{"compound": "Zr36B18PN18", "space_group": "Pm, no. 6", "system": "treated as non-magnetic", "method": "r2SCAN", "volume [Å³/atom]": 13}
{"compound": "TlBiTe2", "space_group": "R-3m, no. 166", "method": "r2SCAN+rVV10", "volume [Å³/atom]": 35}
{"compound": "SrPr4Sn15", "space_group": "P4/mmm, no. 123", "method": "OFR2", "volume [Å³/atom]": 27}
{"compound": "MgBeSe2", "space_group": "I-42d", "method": "r2SCAN+rVV10", "volume [Å³/atom]": 21}
{"compound": "ordered YTe0.2Se0.8", "space_group": "C2/m, no. 12", "method": "r2SCAN+rVV10", "volume [Å³/atom]": 25}
{"compound": "LiHf2N3", "space_group": "Cmcm", "method": "r2SCAN", "volume [Å³/atom]": 13}
{"compound": "Li2ZnSnSe4", "space_group": "Pc, no. 7", "method": "r2SCAN", "volume [Å³/atom]": 25, "expt.": "volume = 24.45 Å³/atom (296 K, diffraction)"}
{"compound": "CaSnTeO6", "space_group": "P312", "method": "r2SCAN+rVV10", "volume [Å³/atom]": 13}
{"compound": "BaSrZrNbO6", "space_group": "F-43m, no. 216", "method": "r2SCAN", "volume [Å³/atom]": 14}
{"compound": "AgCd2AlSe4", "space_group": "I-42m", "method": "HSE06", "volume [Å³/atom]": 27}
{"compound": "NdNi6Ge4", "space_group": "P-6m2, no. 187", "method": "LDA", "volume [Å³/atom]": 13}
{"compound": "A15 Nb3Pt", "space_group": "Pm-3n", "method": "r2SCAN", "volume [Å³/atom]": 17, "expt.": "volume = 17.13 Å³/atom (diffraction)"}